Calculated properties

At the BEEF-vdW level, an isolated sheet of Hf3S10Ti2 in C2/m, monoclinic (1 ML) shows a VBM depth below vacuum of 6.5 eV.

At the HISS level, Cl-site Se in a sheet of BrClZr (12.5% Se-doped) (remark: doubtful: the step to a band edge, which was taken from another method's bands, may not hold here) shows a VBM depth below vacuum of 4.9 eV.

According to DFT-PBEsol, a (010) film of Fe2P2O7 (about 12 Å thick, with Sn for the outermost Fe) has a VBM depth below vacuum of 3.9 eV.

According to DFT-r2SCAN, the (11-20) surface plane of sodium hydrogen sulfide in R3m, rhombohedral (11.1 Å thick) has a VBM depth below vacuum of 5.6 eV.

At the HSE06+D3 level, an isolated sheet of C2N2H5Cl in Cmc21, orthorhombic (N = 3 layers) (remark: doubtful) shows a VBM depth below vacuum of 8.3 eV.

According to PBEsol+D3(BJ), the (100) surface plane of Br2Cl4Cs2Te in I4/mmm, tetragonal (15.1 Å thick) has a VBM depth below vacuum of 6.3 eV.

At the WC level, the (001) surface plane of titania in Pnma, orthorhombic (4.5 Å thick) shows a VBM depth below vacuum of 6.3 eV. Measurements on TiO2 (P42/mnm) find an ionisation energy of 7.36 eV (single crystal, (001) face, photoelectron spectroscopy).

According to DFT-r2SCAN, the (010) surface plane of F6In2Zr in C2/m, monoclinic (7.7 Å thick) has a VBM depth below vacuum of 6.7 eV.

At the TASK level, a sheet of Mg2Ga2S5 in P-3m1 (1 layer) shows a VBM depth below vacuum of 5.8 eV.

According to HISS, the (010) surface of CdZnS2 in Cm (9.8 Å film) has a VBM depth below vacuum of 7.0 eV.

According to SG4, the (11-20) surface of Li2SrSe2 in P-3m1 (8.6 Å film) has a VBM depth below vacuum of 4.7 eV.

According to SG4, an isolated sheet of Bi2Sb2Se3Te3 in P2/m, monoclinic (1 ML) has a VBM depth below vacuum of 5.2 eV.